Q: What does DD-r²SCANH give for CdSbO2F (No. 11)?
A: The theoretical min. direct gap is 3.967 eV.

Task: estimate the HSE result for ScLu2TaO7 (No. 63).
Answer: theoretical min. direct gap 4.549 eV

Q: What does HISS give for C7H5P (Pc) (at 1.5 GPa)?
A: The theoretical min. direct gap is 4.095 eV.

Q: What does B1WC give for Ba3SrGe2O6 (No. 164) (under biaxial strain of -1% in the (10-10) plane)?
A: The theoretical min. direct gap is 3.225 eV.

Task: estimate the HSE06+D3(BJ) result for Au2ClF3 (No. 5) (+1.8% shear, axes [001] and [010]).
Answer: theoretical min. direct gap 0.601 eV

Q: What does optB88-vdW give for Ge2BiNbO6 (No. 146) (lattice fixed to that of Sn2BiNbO6)?
A: The theoretical min. direct gap is 2.350 eV.

Q: What does HSE give for Na2LaReN4 (No. 82)?
A: The theoretical min. direct gap is 2.905 eV.

Task: estimate the HSE result for Cs3RhF6 (No. 12) (uniaxially strained by +2% along [010]).
Answer: theoretical min. direct gap 4.688 eV

Task: estimate the GW (G0W0 from r²SCAN) result for HfZrSi4C6 (No. 8).
Answer: theoretical min. direct gap 0.979 eV

Q: What does RS-DDH give for ZnO2 (Pa-3) (+3% uniaxial strain along [111])?
A: The theoretical min. direct gap is 5.181 eV.

Task: estimate the HSE result for BeHg3Te4 (No. 121).
Answer: theoretical min. direct gap 0.820 eV

Task: estimate the PBEsol+D3(BJ) result for CuAl2SbSe2 (No. 119) (remark: doubtful: the gap is so narrow that the bands may be crossed or inverted).
Answer: theoretical min. direct gap 0.091 eV

Measurements on unstrained SiO2 (P42/mnm) find an optical gap of 8.75 eV (single crystal, 290 K, optical absorption threshold).
Q: What does DD-RSH-CAM give for SiO2 (I41/amd) (-1% uniaxial strain along [100])?
A: The theoretical min. direct gap is 11.85 eV.

Task: estimate the SCAN result for CrInO4 (No. 164) (lattice fixed to that of MoInO4).
Answer: theoretical min. direct gap 3.059 eV

Q: What does DD-RSH-CAM give for CaSeF6 (No. 12)?
A: The theoretical min. direct gap is 8.680 eV and the median optical excitation energy is 12.95 eV.

Q: What does DD-RSH-CAM give for C16H10ZnN4O2 (No. 2)?
A: The theoretical min. direct gap is 4.730 eV.